First-principles data

When LiSr2CoN2 [P4_2/mnm] (non-spin-polarized) is calculated with PBE, the lattice constant a is 5.348 Å, the lattice constant c is 7.432 Å, the density is 4.205 g/cm³ and the mean distance to the nearest neighbour is 2.105 Å. When LiSr2CoN2 (P42/mnm) is measured, a = 5.424, c = 7.307 Å (single crystal, 293 K, single-crystal X-ray diffraction).